First-principles data

Crystal, Space group, Case, Theory, Remark, Result, experimental value
ordered In0.4Ga0.2Al0.4N, "I-4m2, tetragonal", "neutral vacant N site (Va_N) (next to 2 Al and 2 In), 50-site supercell", BEEF-vdW, -, theoretical maximum gap around the Fermi energy 1.616 eV; theoretical highest occupied to lowest unoccupied eigenvalue gap 0.000 eV, -
LiH2N, -, "neutral vacant H site (Va_H) in a sheet, 48-site supercell", HSE06, doubtful, theoretical maximum gap around the Fermi energy 2.574 eV, -
ordered Mg0.25Zn0.75Se0.25Te0.75, "R3m, rhombohedral", -, r²SCAN0, -, theoretical maximum gap around the Fermi energy 3.297 eV; theoretical highest occupied to lowest unoccupied eigenvalue gap 3.297 eV, -
SnGe2SiSe8, P2, -, GW (G0W0@r²SCAN), -, theoretical maximum gap around the Fermi energy 2.865 eV; theoretical highest occupied to lowest unoccupied eigenvalue gap 2.865 eV, -
zirconium trisulphide (ZrS3), "P21/m, monoclinic", "Bi substitutional on Zr (Bi_Zr), 1-in-8 replacement", M05, -, theoretical maximum gap around the Fermi energy 1.702 eV; theoretical highest occupied to lowest unoccupied eigenvalue gap 0.753 eV; M_tot per cell 1 Bohr magnetons; maximum local spin moment 0.152 Bohr magnetons, "undoped ZrS3 (monoclinic, P21/m): optical gap 2.17 eV (single crystal, optical transmission)"
Mg4CdZnO6, "C2/m, monoclinic", "neutral vacant Mg site (Va_Mg) (site 1 of 2), 24-site supercell", HSE06, -, theoretical maximum gap around the Fermi energy 2.576 eV; theoretical highest occupied to lowest unoccupied eigenvalue gap 0.496 eV; M_tot per cell 2 Bohr magnetons; maximum local spin moment 0.462 Bohr magnetons, -
Zr2TiSnS8, "P2/m, monoclinic", "Te substitutional on S (Te_S) (site 2 of 4), 1-in-16 replacement", PBEsol0, -, theoretical maximum gap around the Fermi energy 0.713 eV; theoretical highest occupied to lowest unoccupied eigenvalue gap 0.713 eV, -
ordered CdS0.25Se0.75, "P3m1, trigonal", -, EV93, -, theoretical maximum gap around the Fermi energy 1.318 eV; theoretical highest occupied to lowest unoccupied eigenvalue gap 1.318 eV, -
TiMnO4, "P21/c, monoclinic", "neutral vacant Ti site (Va_Ti), 36-site supercell", HSE06, doubtful: the result may owe much to the strain of another method's geometry, theoretical maximum gap around the Fermi energy 0.952 eV; theoretical highest occupied to lowest unoccupied eigenvalue gap 0.952 eV, -
GaAl4NAs4, "Cm, monoclinic", -, HSE06, -, theoretical maximum gap around the Fermi energy 1.272 eV; theoretical highest occupied to lowest unoccupied eigenvalue gap 1.272 eV, -
ordered Sc0.5Al0.5N, "C2/m, monoclinic", -, HSE06, -, theoretical maximum gap around the Fermi energy 1.934 eV; theoretical highest occupied to lowest unoccupied eigenvalue gap 1.934 eV, -
SrAl4O7, C2/c, "Lu substituting for Sr, 1 in 4", r²SCAN+rVV10, -, theoretical maximum gap around the Fermi energy 4.322 eV; theoretical highest occupied to lowest unoccupied eigenvalue gap 0.000 eV, "SrAl4O7 (C2/c): optical gap 5.11 eV (powder, doped with 15% Dy3+, combustion synthesis, UV absorption)"
CdRhF6, "R-3, rhombohedral", "neutral native Rh interstitial (Rh_i), 32-site supercell", LDA, -, theoretical maximum gap around the Fermi energy 1.121 eV; theoretical highest occupied to lowest unoccupied eigenvalue gap 0.000 eV, -
Ca6Sn2O, "Fm-3m, cubic", "Pb substitutional on Sn (Pb_Sn), 1-in-8 replacement", DD-RSH-CAM, -, theoretical maximum gap around the Fermi energy 0.593 eV; theoretical highest occupied to lowest unoccupied eigenvalue gap 0.593 eV, -
Cd2HgTe3, C2, "neutral Te vacancy (4-fold site), 24-atom cell", HSE12s, -, theoretical maximum gap around the Fermi energy 0.613 eV; theoretical highest occupied to lowest unoccupied eigenvalue gap 0.613 eV, -
delafossite silver aluminium oxide, "R-3m, rhombohedral", "Ni substitutional on Al (Ni_Al), dopant: Ni, 14.3%", DSH, -, theoretical maximum gap around the Fermi energy 2.194 eV; theoretical highest occupied to lowest unoccupied eigenvalue gap 0.000 eV; M_tot per cell 1 Bohr magnetons; maximum local spin moment 1.652 Bohr magnetons, "undoped AgAlO2 (3-layer polytype, R-3m): band gap 3.2 eV (powder, diffuse reflectance)"
MgV2HfO6, "R3, rhombohedral", "Zr substitutional on Hf (Zr_Hf), 1-in-4 replacement", PBE0-1/3, doubtful, theoretical maximum gap around the Fermi energy 4.361 eV, -
CdSb6S8I4, "P-1, triclinic", -, PBEsol, doubtful: this method may have relaxed the cell to another structure than the given one, theoretical maximum gap around the Fermi energy 1.175 eV; theoretical highest occupied to lowest unoccupied eigenvalue gap 1.175 eV, -
ordered PbSe0.5S0.5, "P4/nmm, tetragonal", -, HSE06, -, theoretical maximum gap around the Fermi energy 0.790 eV; theoretical highest occupied to lowest unoccupied eigenvalue gap 0.790 eV, "PbSe0.5S0.5 (alloy, Fm-3m): band gap 0.33 eV (300 K)"
SiP2O7, P21/c, "Bi substituting for Si, 1 in 4", GW (G0W0@r²SCAN), -, theoretical maximum gap around the Fermi energy 4.042 eV; theoretical highest occupied to lowest unoccupied eigenvalue gap 1.903 eV, -
Sr2CaI6, -, "Te substitutional on I (Te_I) (next to 2 Ca and 1 Sr) in a sheet, 1-in-18 replacement", HSE06, -, theoretical maximum gap around the Fermi energy 2.691 eV; theoretical highest occupied to lowest unoccupied eigenvalue gap 1.693 eV; M_tot per cell 1 Bohr magnetons; maximum local spin moment 0.601 Bohr magnetons, -
triclinic CaGe2O5, -, "Ta substitutional on Ca (Ta_Ca), 1-in-4 replacement", GW (G0W0@r²SCAN), -, theoretical maximum gap around the Fermi energy 2.145 eV; theoretical highest occupied to lowest unoccupied eigenvalue gap 1.528 eV, -
24R-SiC, R3m, "O substituting for C (site 3 of 8), 12.5% O", HSE06, -, theoretical maximum gap around the Fermi energy 0.877 eV; theoretical highest occupied to lowest unoccupied eigenvalue gap 0.877 eV, "undoped SiC (24R, R3m): band gap 2.73 eV (indirect, exciton energy gap, free-exciton binding energy not added, low temperature, optical absorption and luminescence)"
m-zirconium(IV) oxide, -, "Bi substitutional on Zr (Bi_Zr), 1-in-16 replacement", r2SCAN, -, theoretical maximum gap around the Fermi energy 2.682 eV; theoretical highest occupied to lowest unoccupied eigenvalue gap 0.360 eV, undoped ZrO2 (P21/c): band gap 5.5 eV